Simulation summary

At the DFT (PBEsol) level, a film, in (111) orientation, of cobalt disilicide (~12 Å thick, outermost Si replaced by V) shows a mean nearest-neighbor separation of 2.294 angstrom, a thickness t measured between outermost atomic centres of 10.72 angstrom and a nearest-neighbor distance between a substituted site and the rest of the film of 2.301 angstrom.

At the DFT (LDA) level, neutral antisite silicon on the germanium sublattice in ordered Ge1.5Si1.5N4 [P-6] (28-site supercell, all Δμ = 0 relative to the elemental phases) (remark: doubtful: it includes the strain energy of another functional's geometry) shows an E_form of -2.43 eV.

At the DFT (PBEsol) level, a (100) slab of monoclinic GaAlO3 [C2/m] (17.7 Å slab) shows an IP of 7.11 eV.

At the DFT (PBE) level, the neutral scandium vacancy (site 1 of 4) in Sc8InGaAl2N12 [P-1] (24-site supercell, all Δμ = 0 relative to the elemental phases) (remark: doubtful) shows an E_form of 8.78 eV.

At the DFT (r2SCAN) level, a neutral Bi-on-Sb antisite in a sheet of SnBiSbS4 (28-atom cell) (remark: doubtful) shows an IP of 5.99 eV.

At the PW91 level, a (110) slab of ordered TiGa0.5Al0.5 [Pmmm] (11.6 Å slab) (remark: doubtful: it includes the strain energy of another functional's geometry) shows a surface energy σ of 1.60 J/m2.

At the DFT (PBEsol) level, rock-salt SnP [Fm-3m] shows a N(E) within ~0.4 eV of EF of 0.322 states/eV per atom.

At the DFT (PBEsol) level, the neutral silicon vacancy (site 3 of 4) in ordered Ge0.375Si0.625 [Amm2] (in-plane biaxial strain of +1%, (100) orientation (pseudocubic {110}), 32-atom simulation cell, Ge-rich growth conditions) shows an E_form of 3.02 eV.

According to DFT (PBEsol), a film, in (11-20) orientation, of hafnium diboride (approximately 8 Å thick) has a unit-cell parameter a of 3.447 angstrom, a b-axis length of 5.416 angstrom, a mean nearest-neighbor separation of 1.996 angstrom and a thickness t measured between outermost atomic centres of 6.385 angstrom.

According to HSEsol, neutral antisite tungsten on the molybdenum sublattice in WMoSSe3 [P3m1] (periodic cell with 24 atoms) has a calculated widest DOS gap near the Fermi level EF of 1.212 eV and a calculated E_gap (HOMO-LUMO) of 1.212 eV.

According to PET-OMat-S (machine-learned potential), neutral hydrogen at an interstitial site in Li2TaNbO6 [R3] (40-site supercell, all Δμ = 0 relative to the elemental phases) has an E_form of 0.14 eV.

According to DFT (PBEsol), Pb2HfTiO6 [P4/mmm] (remark: doubtful) has a calculated electronic band gap of 2.21 eV.

According to DFT (PBE), the neutral oxygen vacancy (next to 1 Al and 1 Nb) in Pb4Al2TaNbO12 [I4/mmm] (40-site supercell, all Δμ = 0 relative to the elemental phases) has an E_form of 5.02 eV.

According to DFT (PBE), zinc tungsten oxide [P2/c] has a unit-cell parameter a of 4.738 angstrom, a b-axis length of 5.819 angstrom, a unit-cell parameter c of 4.978 angstrom, a mass density of 7.579 g/cm^3, a mean nearest-neighbor separation of 1.893 angstrom and a β (conventional cell) of 90.88 degrees. When it is measured, a = 4.698, b = 5.722, c = 4.928 Å (powder XRD, on the paper's own axes) and the density is 7.872 g/cm³ (sanmartinite (wolframite type), 298 K, X-ray density, X-ray diffraction).

At the DFT (PBE) level, Pt2Si3 [P63/mmc] shows a N(E) within ~0.2 eV of EF of 0.292 states/eV per atom.

According to DFT (PBE), Ta2Nb4C3 [P-3m1] has a unit-cell parameter a of 3.131 angstrom and a unit-cell parameter c of 14.95 angstrom.